| compound | symmetry | system | functional | remark | result | expt. |
|---|---|---|---|---|---|---|
| IrSF | P3m1 | - | SevenNet-l3i5+D3(BJ) (machine-learned potential) | - | elastic constant C44 7.42 GPa; Poisson's ratio (Hill average) 0.378 | - |
| K₂Li₂SnSe₄ | C2/m | - | PET-OMat-S (machine-learned potential) | - | formation energy -0.97 eV/atom | - |
| 3R-NbS2 | R3m | +4.5% shear strain between [11-20] and [0001] | HSE06+D3(BJ) | without LO-TO splitting | highest zone-center phonon 412 cm-1 | unstrained NbS2 (3-layer polytype, R3m): highest zone-centre phonon 450 cm⁻¹ (Raman spectroscopy) |
| Sc₂AsPSe₆Te₂ | P1 | - | DFT-PBEsol | doubtful | static dielectric constant 27.2 | - |
| Hf₃S₂Se₂Te₂ | P3m1 | -1.5% biaxial strain in the (0001) plane | r²SCAN+D3(BJ) | without LO-TO splitting | highest zone-center phonon 304 cm-1 | - |
| RbNbO3 | R3m | - | DFT-PBEsol | - | highest zone-centre vibration of the computed cell 836.6 cm⁻¹ | - |
| Nb5Ru | P4/mmm | -0.8% uniaxial strain along [100] | DFT (r2SCAN) | - | lattice constant c 9.852 Å; density 9.121 g/cm³; mean distance to the nearest neighbour 2.802 Å; shortest distance from Nb to its first shell of neighbours 2.774 Å; longest distance from Nb to its first shell of neighbours 3.355 Å; mean transverse strain 0.293 % | - |
| CaLi₂In | Fm3̄m | - | DFT-PBEsol | - | formation energy -0.31 eV/atom | - |